Formula & Space group & System & Method & Remark & Result & experimental value \\
\hline
Au$_{3}$Ag$_{3}$Sn$_{2}$ & P$\bar{6}$m2, no. 187 & Bi substitutional on Sn (Bi$_{Sn}$) (site 1 of 2), 25% Bi substitution & RPBE & doubtful & density of states within about 0.4 eV of the Fermi level 0.269 states/eV per atom & - \\
Pb$_{3}$SSe$_{2}$ (001) surface & Immm, no. 71 & film thickness 19.6 Å & PET-OMAD-S (machine-learned potential) & - & surface energy 0.42 J/m2 & - \\
LuOBiS$_{2}$ & P4/nmm, no. 129 & 2D form, 1 monolayer & r²SCAN+D3(BJ) & - & electron affinity 3.90 eV & - \\
CsO$_{3}$Cl & P2$_{1}$/m, no. 11 & Se substitutional on Cl (Se$_{Cl}$), 12.5% Se substitution & PBE0@PBE & - & calculated widest gap near the Fermi level 4.904 eV; calculated gap between filled and empty levels 2.998 eV; net spin moment of the cell 1 μB; largest spin moment on one atom 0.145 μB & - \\
GeSb$_{2}$SeTe$_{3}$ & R3m, no. 160 & - & HSE06 & - & calculated smallest direct gap 0.417 eV & - \\
PdSe$_{2}$ (001) surface & Pa$\bar{3}$, no. 205 & film thickness 6.2 Å & PBE & doubtful & density of states within about 0.2 eV of the Fermi level 0.262 states/eV per atom & - \\
In2Al5GaAs8 & Imm2 & - & PET-OMat-S (machine-learned potential) & - & volume 25.0 Å³/atom & - \\
Li$_{4}$PH (001) surface & I4$_{1}$/a, no. 88 & film thickness 15.1 Å & WC & - & ionization potential 3.38 eV & - \\
ZrWC & P3m1, no. 156 & - & PBE & - & volume 14.5 Å³/atom & - \\
Ru$_{5}$Si$_{3}$ & Pbam, no. 55 & neutral Si vacancy (V$_{Si}$) (13-fold site), 32 atoms/cell & r²SCAN & - & density of states within about 0.4 eV of the Fermi level 0.717 states/eV per atom & - \\
3R-ScCuO$_{2}$ & - & neutral interstitial Li (Li$_{i}$), 28 atoms/cell & r²SCAN & - & calculated widest gap near the Fermi level 2.224 eV; calculated gap between filled and empty levels 0.000 eV & undoped ScCuO2 (3-layer polytype, R-3m): optical gap 3.88 eV (powder, UV-vis absorption spectra) \\
RhAuPb$_{4}$ (100) surface & I422, no. 97 & film thickness 7.0 Å & LDA & - & work function 3.72 eV & - \\